Computed values

* Ga<sub>3</sub>PAs<sub>2</sub> (#44): GGA-PBEsol frequency of the lowest Γ-point optical mode (negative values denote imaginary frequencies) 77.15 cm⁻¹
* Pb<sub>4</sub>GeSeTe<sub>4</sub> (#160), +1.6% (0001) biaxial strain: GGA-PBEsol atomic volume 31.3 Å³ per atom
* CsLaS2 (R-3m), +3% biaxial strain in the (0001) plane: HSE06@PBE calculated minimum direct energy gap 3.531 eV
* MgInTe<sub>2</sub>I (#10): PET-OMAD-S (machine-learned potential) atomic volume 31.4 Å³ per atom
* Al<sub>4</sub>GaP<sub>4</sub>Sb (#8): HSE06@PBE calculated band-gap energy 1.35 eV
* Yb<sub>2</sub>SO (#123): GGA-PBE (remark: doubtful) enthalpy of formation -2.26 eV per atom
* TaW<sub>4</sub>Mo<sub>3</sub> (#65), uniaxially strained by +1% along [010]: PET-OMat-S (machine-learned potential) strain energy 1.467 meV atom⁻¹, uniaxial stress (+ tensile, − compressive) 2.903 GPa
* 2H-tungsten ditelluride (#194): HSE06@PBE calculated band-gap energy 1.16 eV [measured: WTe2 (1T', 6-layer polytype): band gap 0.06 eV (quantum spin Hall monolayer on bilayer graphene/6H-SiC, scanning tunneling spectroscopy)]
* KFe2As2 (I4/mmm): LDA (remark: doubtful: it includes the strain energy of another functional's geometry) enthalpy of formation -0.26 eV per atom
* LiNCO (#160): GGA-PBEsol (remark: without LO-TO splitting) highest phonon wavenumber at q = 0 (without LO–TO splitting) 2288 cm⁻¹
* Ba<sub>3</sub>ZrHf<sub>2</sub>O<sub>9</sub> (#65): GGA-PBE atomic volume 14.9 Å³ per atom
* Hf<sub>3</sub>Nb<sub>3</sub>C<sub>5</sub> (#8), -3% (100) biaxial strain: MACE-MPA-0 (machine-learned potential) atomic volume 12.4 Å³ per atom
* SnSiO<sub>4</sub> (#22), -3% (001) biaxial strain: PBE+D3(BJ) strain energy 5.624 meV atom⁻¹, average in-plane stress (tensile positive) -1.738 GPa
* TaGe (#109): PET-OMat-S (machine-learned potential) atomic volume 18.1 Å³ per atom
* NaAgTe (#62), at a pressure of 8 GPa: PBEsol+D3(BJ) calculated band-gap energy 0.86 eV
* Li3N (P6/mmm), -1.5% biaxial strain in the (10-10) plane: GGA-PBEsol strain energy 2.711 meV atom⁻¹, average in-plane stress (tensile positive) -2.261 GPa
* Zr<sub>3</sub>Al<sub>3</sub>C<sub>5</sub> (#194), uniaxially strained by +1% along [0001]: SevenNet-l3i5 (machine-learned potential) strain energy 1.017 meV atom⁻¹, uniaxial stress (+ tensile, − compressive) 2.631 GPa
* CaHgOS (#186): GGA-PBEsol hole effective mass (harmonic mean over directions) 0.376 m0, shear modulus (VRH average) 20.35 GPa, Young's modulus (Voigt–Reuss–Hill average) 55.61 GPa, second-order elastic constant C<sub>11</sub> 104.0 GPa, second-order elastic constant C<sub>12</sub> 55.81 GPa
* Zr<sub>3</sub>Pb<sub>3</sub>C<sub>4</sub>Ge<sub>2</sub> (#156): r2SCAN+rVV10 D(E) averaged from about 0.4 eV below to about 0.4 eV above E<sub>F</sub> 0.358 states/eV per atom
* zinc-blende gallium arsenide: GGA-PBEsol atomic volume 22.7 Å³ per atom [measured: volume 22.59 Å³/atom (diffraction)]
* Ti<sub>2</sub>RhGa (#47): GGA-PBEsol enthalpy of formation -0.62 eV per atom
* LuCr<sub>2</sub>Co<sub>2</sub>B (#35): GGA-PBE magnetic moment 0.02 μB/atom
* Ni<sub>3</sub>Cu<sub>3</sub>Sn<sub>2</sub> (#166): MACE-MPA-0 (machine-learned potential) (remark: without LO-TO splitting) highest phonon wavenumber at q = 0 (without LO–TO splitting) 201 cm⁻¹
* LaLuAl<sub>2</sub>O<sub>6</sub> (#155), -1.2% (0001) biaxial strain: GGA-PBEsol average in-plane stress (tensile positive) -6.047 GPa